With DFT (r2SCAN), we obtain for LiIrO2 (space group #166) a density of 9.775 g/cm3, an average nearest-neighbor distance of 2.115 Å, a lattice constant a of 3.154 Å, a lattice parameter c of 13.68 Å and a mean distance d_avg of the 6 nearest atoms from the O site of 2.151 Å.

Calculations on Pt9Al2In (space group #164) with DFT (PBEsol) yield a density of 17.73 g/cm3, an average nearest-neighbor distance of 2.733 Å, a lattice constant a of 5.545 Å, a lattice parameter c of 6.767 Å and a mean distance d_avg of the 12 nearest atoms from the In site of 2.791 Å.

Calculations on CuAgCdSiS2Te2 (space group #5) with hybrid DFT (HSE06) yield a density of 5.201 g/cm3, an average nearest-neighbor distance of 2.387 Å, a lattice constant a of 8.271 Å, a unit-cell parameter b of 11.43 Å, a lattice parameter c of 5.867 Å and a conventional-cell β of 133.4 deg.

With DFT (r2SCAN), we obtain for LuMoN3 (space group #63) a density of 8.019 g/cm3, an average nearest-neighbor distance of 1.938 Å, a lattice constant a of 3.390 Å, a unit-cell parameter b of 12.90 Å, a lattice parameter c of 5.926 Å and a mean distance d_avg of the 7 nearest atoms from the Lu site of 2.369 Å.

Calculations on Ti6AlIn2N3 (space group #12) with DFT (r2SCAN) yield a density of 5.817 g/cm3, an average nearest-neighbor distance of 2.296 Å, a lattice constant a of 5.249 Å, a unit-cell parameter b of 9.093 Å, a lattice parameter c of 7.222 Å and a conventional-cell β of 104.0 deg.

Calculations on SnPb3Cl8 (space group #8) with DFT (r2SCAN) yield a density of 4.757 g/cm3, an average nearest-neighbor distance of 2.805 Å, a lattice constant a of 11.17 Å, a unit-cell parameter b of 8.887 Å, a lattice parameter c of 7.829 Å and a conventional-cell β of 113.1 deg.

With DFT (r2SCAN), we obtain for Mg2HgZnSe4 (space group #115) a density of 5.006 g/cm3, an average nearest-neighbor distance of 2.548 Å, a lattice constant a of 4.197 Å, a lattice parameter c of 11.87 Å and a mean distance d_avg of the 4 nearest atoms from the Se site of 2.572 Å.

With DFT (PBEsol), we obtain for LaSc2N (space group #166) a density of 5.062 g/cm3, an average nearest-neighbor distance of 2.477 Å, a lattice constant a of 3.239 Å, a lattice parameter c of 26.30 Å and a mean distance d_avg of the 12 nearest atoms from the La site of 3.465 Å.

Calculations on Ba3Hf2PbO9 (space group P-3m1) with hybrid DFT (HSE06) yield a density of 8.354 g/cm3, an average nearest-neighbor distance of 2.259 Å, a lattice constant a of 5.942 Å, a lattice parameter c of 7.281 Å and a mean distance d_avg of the 6 nearest atoms from the Pb site of 2.144 Å.

With DFT (r2SCAN), we obtain for Cs2K2AgAuSb2 (space group #2) a density of 4.900 g/cm3, an average nearest-neighbor distance of 3.180 Å, a lattice constant a of 6.418 Å, a unit-cell parameter b of 6.563 Å, a lattice parameter c of 7.557 Å and a mean separation ⟨d⟩ between silver and its 2 closest neighbors of 2.690 Å.

With DFT (r2SCAN), we obtain for NaAgYInI6 (space group R3) a density of 4.559 g/cm3, an average nearest-neighbor distance of 3.098 Å, a lattice constant a of 7.866 Å, a lattice parameter c of 22.35 Å, a mean separation ⟨d⟩ between sodium and its 6 closest neighbors of 3.253 Å and a mean separation ⟨d⟩ between silver and its 6 closest neighbors of 3.089 Å.

With DFT (r2SCAN), we obtain for MgVN2 (space group R-3m) a density of 4.712 g/cm3, an average nearest-neighbor distance of 2.063 Å, a lattice constant a of 2.904 Å, a lattice parameter c of 14.95 Å and a mean distance d_avg of the 6 nearest atoms from the V site of 2.035 Å.

Calculations on ordered Cd0.75Zn0.25Te (space group #160) with DFT (r2SCAN) yield a density of 5.648 g/cm3, an average nearest-neighbor distance of 2.766 Å, a lattice constant a of 4.554 Å, a lattice parameter c of 44.85 Å and a mean distance d_avg of the 4 nearest atoms from the Te site of 2.795 Å.

With DFT (r2SCAN), we obtain for Pd3Au (space group #25) a density of 13.71 g/cm3, an average nearest-neighbor distance of 2.762 Å, a lattice constant a of 2.762 Å, a unit-cell parameter b of 4.662 Å, a lattice parameter c of 4.856 Å and a closest interatomic contact involving gold of 2.762 Å.

Calculations on hexagonal WSi2 (space group P6222) with DFT (r2SCAN) yield a density of 9.948 g/cm3, an average nearest-neighbor distance of 2.564 Å, a lattice constant a of 4.581 Å, a lattice parameter c of 6.612 Å and a mean distance d_avg of the 10 nearest atoms from the W site of 2.618 Å. In the lab, it shows a density of 10.12 g/cm³ (CrSi2 type (C40), X-ray density) and a = 4.61, c = 6.415 Å (hexagonal C40).

With DFT (r2SCAN), we obtain for AgZn2AlS4 (space group #121) a density of 4.012 g/cm3, an average nearest-neighbor distance of 2.314 Å, a lattice constant a of 5.538 Å, a lattice parameter c of 10.63 Å and a mean distance d_avg of the 4 nearest atoms from the Ag site of 2.525 Å.

With DFT (r2SCAN), we obtain for MgCdSn2O6 (space group #146) a density of 6.589 g/cm3, an average nearest-neighbor distance of 2.060 Å, a lattice constant a of 5.391 Å, a lattice parameter c of 14.12 Å and a mean distance d_avg of the 6 nearest atoms from the Mg site of 2.123 Å.

With r2SCAN+rVV10, we obtain for PtSiS3 (space group #12) a density of 5.078 g/cm3, an average nearest-neighbor distance of 2.183 Å, a lattice constant a of 14.09 Å, a unit-cell parameter b of 3.433 Å, a lattice parameter c of 9.158 Å and a conventional-cell β of 109.4 deg.

With hybrid DFT (HSE06), we obtain for double perovskite Sr2AlTaO6 (space group #225) a density of 6.761 g/cm3, an average nearest-neighbor distance of 2.088 Å, a lattice constant a of 7.779 Å and a mean distance d_avg of the 12 nearest atoms from the Sr site of 2.751 Å. When it is measured, a = 7.795 Å (polycrystal).

Calculations on Fr2BaCl4 (space group #139) with DFT (r2SCAN) yield a density of 3.795 g/cm3, an average nearest-neighbor distance of 3.115 Å, a lattice constant a of 5.953 Å, a lattice parameter c of 17.91 Å and a mean distance d_avg of the 6 nearest atoms from the Ba site of 2.988 Å.

With r2SCAN+D3(BJ), we obtain for Ti2S4Br3Cl (space group #1) a density of 3.540 g/cm3, an average nearest-neighbor distance of 2.315 Å, a lattice constant a of 6.490 Å, a unit-cell parameter b of 6.532 Å, a lattice parameter c of 6.948 Å and a mean distance d_avg of the 8 nearest atoms from the Ti site of 2.553 Å.

With DFT (r2SCAN), we obtain for HfZr3Nb4N4 (space group I4mm) a density of 8.473 g/cm3, an average nearest-neighbor distance of 2.177 Å, a lattice constant a of 4.692 Å, a lattice parameter c of 15.66 Å and an average Nb-site bond length (first coordination sphere) of 2.163 Å.

With hybrid DFT (HSE06), we obtain for Sr3ZnN2O (space group P4/mmm) a density of 4.771 g/cm3, a lattice constant a of 3.802 Å and an average Sr-site bond length (first coordination sphere) of 2.656 Å.

With DFT (r2SCAN), we obtain for Na3Ca3P2Sb (space group P-62m) a density of 2.800 g/cm3, an average nearest-neighbor distance of 2.969 Å, a lattice constant a of 7.573 Å, a lattice parameter c of 4.454 Å and a mean distance d_avg of the 7 nearest atoms from the Ca site of 3.203 Å.

With r2SCAN+rVV10, we obtain for W4Se3STe4 (space group #6) a density of 9.168 g/cm3, an average nearest-neighbor distance of 2.569 Å, a lattice constant a of 5.890 Å, a unit-cell parameter b of 3.401 Å, a lattice parameter c of 13.84 Å and a conventional-cell β of 98.17 deg.

With DFT (PBEsol), we obtain for Li2GeS3 (space group #9) a density of 2.532 g/cm3, an average nearest-neighbor distance of 2.258 Å, a lattice constant a of 6.538 Å, a unit-cell parameter b of 11.88 Å, a lattice parameter c of 6.376 Å and a conventional-cell β of 104.5 deg.

With DFT (r2SCAN), we obtain for Ru3TiAl2 (space group #164) a density of 8.202 g/cm3, an average nearest-neighbor distance of 2.585 Å, a lattice constant a of 4.274 Å, a lattice parameter c of 5.182 Å, a mean separation ⟨d⟩ between aluminum and its 8 closest neighbors of 2.604 Å and a mean separation ⟨d⟩ between titanium and its 8 closest neighbors of 2.619 Å.

Calculations on Ca2La2IrRu3Sn4 (space group #42) with DFT (r2SCAN) yield a density of 7.529 g/cm3, an average nearest-neighbor distance of 2.811 Å, a lattice constant a of 9.119 Å, a unit-cell parameter b of 9.141 Å, a lattice parameter c of 14.06 Å and a mean separation ⟨d⟩ between ruthenium and its 4 closest neighbors of 2.685 Å.

Calculations on Rh5Ru (space group #123) with DFT (r2SCAN) yield a density of 12.45 g/cm3, an average nearest-neighbor distance of 2.669 Å, a lattice constant a of 2.682 Å, a lattice parameter c of 11.41 Å and a mean distance d_avg of the 12 nearest atoms from the Ru site of 2.667 Å.

Calculations on Li2ThGeSe3S (space group #6) with hybrid DFT (HSE06) yield a density of 5.318 g/cm3, an average nearest-neighbor distance of 2.695 Å, a lattice constant a of 6.733 Å, a unit-cell parameter b of 4.102 Å, a lattice parameter c of 7.046 Å and a conventional-cell β of 109.5 deg.

With DFT (r2SCAN), we obtain for LuIn2Al (space group #123) a density of 8.229 g/cm3, an average nearest-neighbor distance of 3.123 Å, a lattice constant a of 4.417 Å, a lattice parameter c of 4.464 Å and a mean distance d_avg of the 12 nearest atoms from the Lu site of 3.134 Å.

With DFT (r2SCAN), we obtain for NaCuGa2O4 (space group #187) a density of 5.216 g/cm3, an average nearest-neighbor distance of 1.954 Å, a lattice constant a of 2.990 Å, a lattice parameter c of 11.92 Å and a mean distance d_avg of the 2 nearest atoms from the Na site of 2.089 Å.